Computed values

We ran SevenNet-l3i5 (machine-learned potential) on WNbAl10 (P312) and found that its bulk modulus K is 119 GPa.

When anti-NiAs-type niobium(III) nitride is calculated with PET-OMat-S (machine-learned potential), the bulk modulus K is 324 GPa. Measurements on NbN (hexagonal epsilon-NbN, P63/mmc) find a bulk modulus of 373.3 GPa (ceramic, 300 K, ultrasonic interferometry).

We ran SevenNet-l3i5 (machine-learned potential) on PtRu6CuAl8 (Pmmm, no. 47) and found that its bulk modulus K is 177 GPa.

We ran DFT-PBEsol on TaNbSi2 (Immm, no. 71) and found that its bulk modulus K is 185 GPa.

When 3C-aluminium nitride is calculated with MACE-MPA-0 (machine-learned potential), the bulk modulus K is 206 GPa. As measured, AlN (wurtzite, P63mc) has a bulk modulus of 210 GPa (300 K, adiabatic, derived from single-crystal stiffnesses).

We ran MACE-MPA-0 (machine-learned potential) on CrAl2B6 (R-3m, no. 166) and found that its bulk modulus K is 278 GPa.

When RuSe2 (P63/mmc) is calculated with PBE+D3(BJ), the bulk modulus K is 54 GPa.

We ran DFT-PBEsol on La3Mg (Pm-3m, no. 221) and found that its bulk modulus K is 34 GPa.